Calculated properties

AuInGeSe2S2 in C2, No. 5, 3/3 superlattice | r2SCAN | theoretical band gap: 1.04 eV
strontium iridium oxide (SrIrO3) in Cmcm, No. 63 | HSE06 | volume: 12.2 Å³ per atom
Sc3BiSbTe in P2/c, 2 + 2 superlattice | HSE06 | density of states within about 0.4 eV of the Fermi level: 0.329 states/eV per atom
ErHCl, sheet | r2SCAN+D3(BJ) | net moment: 0.95 μB per atom
MnWO4 in P2/c | optB88-vdW (remark: not the ground state) | largest spin moment on one atom: 4.484 μB [measured: ordered moment = 4.42 μB (for Mn)]
nickel oxide (NiO2), 2D form, two monolayers stacked with a 180° twist, oxygen above nickel | r2SCAN+D3(BJ) | ionization potential: 8.54 eV
intermetallic Pt4NiCu3 in P4/mmm, No. 123 | SevenNet-0 (machine-learned potential) | bulk modulus: 207 GPa
intermetallic Co6NiPt in P4/mmm, No. 123, 1/1 superlattice | HSE06 | density of states within about 0.4 eV of the Fermi level: 0.417 states/eV per atom | spin polarisation near the Fermi level: -51.09 % | largest spin moment on one atom: 2.136 μB
SnTeSe in P-3m1, No. 164, 2/2 superlattice | rev-vdW-DF2 | theoretical band gap: 0.00 eV
nickel boride (Ni2B) in P6_3/mmc, No. 194 | PBEsol+DMFT | largest lasting moment of a d shell in the paramagnet: 0.065 μB | largest instantaneous moment of a d shell: 1.041 μB | mass enhancement of the quasiparticles: 1.291
full-Heusler MnCo2Ge | r2SCAN | energy of formation: -0.29 eV per atom [measured: formation enthalpy = -126.4 kJ/mol, or -0.3275 eV/atom (powder, 298 K, high-temperature direct synthesis calorimetry)]
intermetallic MnRhCoAl in F-43m, No. 216 | HSE06 | theoretical band gap: 0.00 eV